Formula & Space group & Functional & Mean atomic volume [Å³/atom] & experiment \\
\hline
YAlO$_3$ & R$\bar{3}$c, rhombohedral & DFT-PBEsol & 10.0 & YAlO3 (P63/mmc): volume 12.34 Å³/atom (diffraction) \\
YTaS$_6$ & Pm, monoclinic & PBE+D3(BJ) & 20.2 & - \\
ordered Sn$_{0.25}$Si$_{0.25}$Ge$_{0.5}$ & R3m, rhombohedral & DFT-PBEsol & 24.8 & - \\
TaP & P$\bar{6}$m2, hexagonal & DFT-PBE & 16.0 & - \\
ordered HgSe$_{0.25}$S$_{0.25}$Te$_{0.5}$ & Pm, monoclinic & DFT (LDA) & 30.0 & - \\
ordered Ga$_{0.8}$Al$_{0.2}$P & I$\bar{4}$, tetragonal & PET-OMAD-S (machine-learned potential) & 20.2 & - \\
AgAl$_4$ & R$\bar{3}$m, rhombohedral & EAM (force field) & 16.6 & - \\
Ta$_2$WMo$_2$ & Cm, monoclinic & PET-OMat-S (machine-learned potential) & 16.7 & - \\
epsilon-TaN & P$\bar{6}$2m, hexagonal & MACE-MPA-0 (machine-learned potential) & 11.2 & volume 11.34 Å³/atom (diffraction) \\
Bi4Se3Te3 & P2/m & PBE+D3(BJ) & 30.8 & - \\
ordered Si$_{0.5}$Ge$_{0.5}$O$_2$ & P2$_1$, monoclinic & DFT-PBEsol & 15.6 & - \\
ordered ZnTe$_{0.75}$Se$_{0.25}$ & P$\bar{4}$3m, cubic & DFT-PBEsol & 26.5 & - \\
ordered Ga$_{0.5}$Al$_{0.5}$N & P4/mmm, tetragonal & SevenNet-0+D3(BJ) (machine-learned potential) & 8.8 & - \\
ordered Tl$_3$Ta$_{0.5}$Nb$_{0.5}$Se$_4$ & P$\bar{4}$3m, cubic & DFT-PBE & 32.7 & - \\
orthorhombic NiGe & - & DFT-PBEsol & 13.1 & volume 13.40 Å³/atom (diffraction) \\
CoIrSi$_2$ & Pmn2$_1$, orthorhombic & PBE+rVV10L & 13.0 & - \\
ordered SrZr$_{0.5}$Ti$_{0.5}$O$_3$ & P4mm, tetragonal & vdW-DF-C09 & 13.1 & - \\
HfNbC$_2$ & P$\bar{6}$m2, hexagonal & SevenNet-l3i5 (machine-learned potential) & 11.9 & - \\
ordered Cr$_6$Cd$_{0.5}$Hg$_{0.5}$Ge & Fm$\bar{3}$, cubic & DFT-PBEsol & 12.4 & - \\
ordered Sc$_{0.75}$In$_{0.25}$N & P4/mmm, tetragonal & DFT-PBEsol & 11.5 & - \\
Sr2ZrRuO6 & I4/m & MACE-MPA-0 (machine-learned potential) & 13.5 & - \\
VMoH & Cm, monoclinic & DFT-PBE & 10.6 & - \\
MgZnSiGeO6 & R3 & PBE+D3 & 9.6 & - \\
CoNiSi$_2$ & Pmn2$_1$, orthorhombic & DFT (LDA) & 11.4 & - \\
InAl$_2$N$_3$ & Cmc2$_1$, orthorhombic & DFT-r2SCAN & 12.0 & - \\
YTh & P4/mmm, tetragonal & TPSS & 31.8 & - \\
PtTe & R-3m & PBE+D3(BJ) & 22.3 & volume 22.65 Å³/atom (diffraction) \\
ZrPbGeSiO$_8$ & I$\bar{4}$, tetragonal & DFT-r2SCAN & 10.6 & - \\
D023 ZrAl$_3$ & - & PET-MAD-S 1.6 (machine-learned potential) & 17.3 & volume 17.34 Å³/atom (diffraction) \\
MnFePdNi & P4mm, tetragonal & SevenNet-0 (machine-learned potential) & 13.0 & - \\
antifluorite Na$_2$Te & - & DFT (LDA) & 30.0 & volume 32.42 Å³/atom (diffraction) \\
B27 TiSi & - & DFT (LDA) & 14.1 & - \\